fcc Cu
functional: optB88-vdW
cell volume per atom: 12 Å³/atom
observed: volume = 11.50 Å³/atom (diffraction)

PdSe (Fm-3m)
functional: WC
calculated band-gap energy: 0.0 eV
observed: PdSe (P42/m): band gap = 0.2 eV (thermal gap)

TiHfCN (P4/mmm), +2.25% biaxial strain in the (001) plane, other dimensions held
functional: DFT (r2SCAN)
density of states N(E) averaged over approximately E_F ± 0.2 eV: 0.291 states/eV per atom
mean Fermi velocity ⟨v_F⟩: 6.824 10⁵ m/s
strain energy per atom: 22.95 meV per atom
average in-plane normal stress (+ tensile, − compressive): 14.36 GPa

cubic SrZrO3 (Pm-3m)
functional: SevenNet-0 (machine-learned potential)
cell volume per atom: 15 Å³/atom
observed: SrZrO3 (Pnma): volume = 13.79 Å³/atom (diffraction)

BiSbSe2Te, two-dimensional (2D) nanosheet
functional: DFT-PBEsol
calculated band-gap energy: 0.8 eV

monoclinic GeSi2O6 (C2), -1% uniaxial strain along [001]
functional: DFT-PBE
electron effective mass m*: 0.63 m₀

rock-salt ScN (Fm-3m), +2.4% uniaxial strain along [110], other dimensions held
functional: WC
density of states N(E) averaged over approximately E_F ± 0.2 eV: 0.027 states/eV per atom

trigonal Ga2S2Se (P-3m1)
functional: rev-vdW-DF2
density of states N(E) averaged over approximately E_F ± 0.2 eV: 0.449 states/eV per atom

tetragonal InBSb2 (P-4m2)
functional: DFT-PBEsol
θ_D from the mean sound velocity: 243.8 K

monoclinic ordered Sc0.25In0.25Al0.5N (Pm), on the lattice of ScGaAl2N4
functional: rev-vdW-DF2
calculated minimum direct energy gap: 2.453 eV

trigonal TiSiC2 (P3m1)
functional: DFT (LDA)
calculated band-gap energy: 1.1 eV

InAl2GaS6 (R3)
functional: DFT (LDA)
lattice parameter a: 6.142 angstrom
lattice constant c: 16.53 angstrom
theoretical density: 3.973 g/cc
avg. NN distance r_NN: 2.383 angstrom
minimum first-shell coordination distance d_min of Al: 2.365 angstrom
d_max from Al to its first coordination shell: 2.455 angstrom

NiLiF3 (Pm-3m)
functional: MACE-MPA-0 (machine-learned potential)
bulk modulus B_0: 94 GPa

tetragonal RbAgCuBr4 (P4_2/mmc)
functional: RPBE
density of states N(E) averaged over approximately E_F ± 0.4 eV: 0.307 states/eV per atom

trigonal TaGe2Sb (P3m1)
functional: r2SCAN+D3(BJ)
theoretical density: 7.640 g/cc
avg. NN distance r_NN: 2.658 angstrom
lattice parameter a: 4.053 angstrom
lattice constant c: 20.53 angstrom
average distance from the Ta site to its first coordination shell: 2.728 angstrom

hexagonal AlN (P6_3/mmc), started as NiAs type
functional: PET-OMAD-S+D3(BJ) (machine-learned potential)
Voigt–Reuss–Hill shear modulus: 203.9 GPa
modulus of elasticity (Hill average): 484.8 GPa
energy difference ΔE with respect to the zincblende phase: 184.8 meV per atom
ν_VRH: 0.189
isotropic aggregate V_P: 11.38 km s⁻¹
speed of sound (shear waves, polycrystal): 7.051 km s⁻¹
observed: AlN (P63mc): shear modulus = 131 GPa (ceramic, average over several tests, plate impact tests), Poisson's ratio = 0.25 (ceramic, 298 K), longitudinal speed of sound = 10.92 km/s (single crystal, average of measured single-crystal elastic constants); AlN (hexagonal, P63mc): Young's modulus = 350 GPa (ceramic); AlN (wurtzite, P63mc): transverse speed of sound = 6333 m/s